Simulation summary

Co3OF5 (P1)
functional: PBE+U
cell volume per atom: 11.8 Å³/atom

CrVO4 (I41md)
functional: DFT (PBE)
cell volume per atom: 9.9 Å³/atom
experiment: CrVO4 (Cmcm): volume 11.38 Å³/atom (diffraction)

YRhPtSi (Cmcm)
functional: DFT (r2SCAN)
cell volume per atom: 18.0 Å³/atom

Sc2Bi (I4/mmm)
functional: DFT (r2SCAN)
cell volume per atom: 24.2 Å³/atom

ordered EuI1.5Cl0.5 (Pmc21)
functional: r²SCAN+rVV10
cell volume per atom: 33.0 Å³/atom

Ag3I5 (R-3m)
functional: r²SCAN+rVV10
cell volume per atom: 33.1 Å³/atom

LiCoAl2 (P4/mmm)
functional: DFT (PBE)
cell volume per atom: 13.2 Å³/atom

ScCo3B2 (P6/mmm), no spin
functional: DFT (r2SCAN)
cell volume per atom: 10.0 Å³/atom
experiment: ScCo3B2 (P6/mmm): volume 10.27 Å³/atom (diffraction)

KHgBi (P63/mmc)
functional: hybrid DFT (HSE06)
cell volume per atom: 37.9 Å³/atom

V6SeS11 (Pm)
functional: r²SCAN+rVV10
cell volume per atom: 17.9 Å³/atom

KH4F5 (I41/a)
functional: DFT (PBE)
cell volume per atom: 13.8 Å³/atom

Na8Zn2Tl3In3 (R3m)
functional: DFT (r2SCAN)
cell volume per atom: 24.0 Å³/atom